Computed values

With PET-OMAD-S (machine-learned potential), we obtain for Sn1 Ti2 in P63/mmc, hexagonal a volume of 17.7 Å³/atom. In experiments on it, the volume is 17.81 Å³/atom (diffraction). With revTPSS, we obtain for Ag7In in Fm-3m a volume of 17.2 Å³/atom.